Within hybrid DFT (HSE06), the (11-20) surface plane of BiIn2Sb (R3m) (4.8-Å-thick slab) is found to have a computed band-gap energy of 1.42 eV.
Within HSE06@PBE, AlGaIn4P6 (Pm) is found to have a computed band-gap energy of 1.51 eV.
The (001) surface plane of fcc aluminum (22.1-Å-thick slab) was studied in DFT (r2SCAN), where its computed band-gap energy equals 0.00 eV. Experiment gives bulk Al (Fm-3m) a band gap of 0 eV (a metal, no gap).
Within HSE06@PBE, the (11-20) surface plane of caesium hexafluorobromate (CsBrF6) (R-3) (4.0-Å-thick slab) is found to have a computed band-gap energy of 4.98 eV.
Within DFT-PBEsol, the (001) surface plane of wolframite-type zinc tungstate (7.5-Å-thick slab) is found to have a computed band-gap energy of 2.57 eV.
Within hybrid DFT (HSE06), a (001)-oriented slab of InN3Sc2 (parent-cubic {110} orientation, thickness of about 10 Å, with replacement of the outermost scandium by yttrium) is found to have a computed band-gap energy of 1.32 eV.
Within DFT-PBEsol, MnNb2P2Ti (Pmn21) is found to have a computed band-gap energy of 0.00 eV.
Within HSE06@PBE, the (11-20) surface of Sn3SeTe2 (P-3m1) (8.7 Å film) is found to have a computed band-gap energy of 0.81 eV.
The (100) surface plane of NbSi4W (Cmmm) (6.9-Å-thick slab) was studied in vdW-DF-cx, where its computed band-gap energy equals 0.00 eV.
Within DFT (r2SCAN), the (110) surface plane of Al5Cu3Ru2 (C2/m) (11.9-Å-thick slab) is found to have a computed band-gap energy of 0.00 eV.
Within hybrid DFT (HSE06), a (100)-oriented slab of stannic oxide (SnO2) (ca. 12 Å thick, outermost oxygen exchanged for sulfur) is found to have a computed band-gap energy of 0.66 eV.
Within DFT-PBEsol, vacancy-ordered double perovskite rubidium hexachlorotellurate is found to have a computed band-gap energy of 2.58 eV. When Rb2TeCl6 (Fm-3m) is measured, the optical gap is 2.38 eV (300 K, diffuse reflectance).